PBE run on Ga₄Ni₉Cr₃ in #221 finished: lattice constant a = 5.774 Å
MACE-MPA-0 (machine-learned potential) run on NiIrSi in #38 finished: bulk modulus = 211 GPa
MACE-MPA-0 (machine-learned potential) run on NiCoRu₂Si₈ in #12, -1% biaxial strain in the (001) plane finished: volume = 14 Å³/atom
rev-vdW-DF2 run on Sn₅CdMg₂Se₈ in #6, +1.6% biaxial strain in the (001) plane finished: longest distance from Cd to its first shell of neighbours = 2.757 Å, strain normal to the (001) plane = -0.880 %
PBEsol run on GaInNSb in #26, -2% uniaxial strain along [001] finished: calculated band gap = 0.0 eV
PBEsol run on Cu₇InO₄ in #12 finished: calculated smallest direct gap = 0.635 eV
rev-vdW-DF2 run on HfWS₂Te₂ in #187, -0.5% biaxial strain in the (0001) plane finished: volume = 23 Å³/atom
PBE run on Al₃Co in #123 finished: elastic constant C13 = 59.65 GPa, elastic constant C33 = 156.4 GPa, elastic constant C44 = 7.45 GPa, Drude plasma energy (mean over directions) = 6.192 eV, Drude plasma energy (in the basal plane) = 6.221 eV, Drude plasma energy (along c) = 6.133 eV
r2SCAN run on Pb3Zn2S3Se2 in Cm finished: energy of formation = -0.7 eV/atom
PBEsol run on ordered Ta₀.₂₅Nb₀.₇₅N in #166, at 3 GPa finished: density of states within about 0.2 eV of the Fermi level = 0.434 states/eV per atom
PBE run on NbTiO₄ in #119 finished: density of states within about 0.2 eV of the Fermi level = 0.583 states/eV per atom, spin polarisation near the Fermi level = 71.54 %, largest spin moment on one atom = 0.355 μB
GW (G0W0@PBEsol) run on 1T-hafnium disulfide in #164, +2% uniaxial strain along [1-100] finished: calculated smallest direct gap = 2.691 eV
PBEsol run on AlBN2 in R3m, +1% uniaxial strain along [0001], other dimensions held finished: mean distance to the nearest neighbour = 1.648 Å, shortest distance from Al to its first shell of neighbours = 1.810 Å, longest distance from Al to its first shell of neighbours = 1.897 Å
PBEsol run on Ti₂CN in #166 finished: density of states within about 0.2 eV of the Fermi level = 0.324 states/eV per atom, mean Fermi velocity = 6.104 10⁵ m/s
HSE06@PBE run on Mg₂HgS₂Se in #44 finished: calculated smallest direct gap = 2.282 eV
PBE run on Cs₄Sb₃Br₃ in #8 finished: volume = 48 Å³/atom
PBE run on BiNO₄ in #141 finished: calculated band gap = 2.5 eV
SevenNet-0 (machine-learned potential) run on Ir₂RhMo in #156 finished: bulk modulus = 289 GPa
Stillinger-Weber (force field) run on Cd₃SeTe₂ in #44 finished: volume = 32 Å³/atom
GFN1-xTB (tight binding) run on AlB₇N₈ in #8, +1% biaxial strain in the (001) plane finished: calculated band gap = 4.1 eV
PBE run on delafossite copper indium oxide (remark: doubtful) finished: hole mass (harmonic mean over directions) = 3.248 m_e
LDA run on SnPbSe₂ in #160 finished: energy of formation = -0.3 eV/atom
LDA run on GeSnO2 in P21/m (remark: doubtful: it includes the strain energy of another functional's geometry) finished: energy of formation = -1.4 eV/atom
PBE run on SrBi2O6 in P-31m finished: hole mass (harmonic mean over directions) = 3.742 m_e
PBE run on RbH (rubidium hydride) in #225, on the lattice of KH finished: mean electron mass = 0.45 m_e
PBE run on WS₂ (tungsten disulfide), 2D sheet (remark: doubtful: it includes the strain energy of another functional's geometry) finished: energy of formation = -0.7 eV/atom
PBEsol run on Sn₂Zn₂Ba in #129 (remark: doubtful) finished: density of states within about 0.2 eV of the Fermi level = 0.280 states/eV per atom
r2SCAN run on indium antimonide-I, -1.5% biaxial strain in the (001) plane finished: volume = 35 Å³/atom; vs measured: unstrained InSb (F-43m): volume = 33.85 Å³/atom (diffraction)
HSE06@PBE run on ordered K₀.₅Li₀.₅O₄I in #166, at 5 GPa finished: calculated band gap = 3.9 eV
LDA run on ordered Sc₀.₈In₀.₂N in #71 finished: calculated smallest direct gap = 0.692 eV
r2SCAN run on BaMnS3 in P63/mmc, spins ferromagnetic finished: largest spin moment on one atom = 3.194 μB
PBE run on TaHfSi₂ in #47 (remark: doubtful: it includes the strain energy of another functional's geometry) finished: energy of formation = -0.3 eV/atom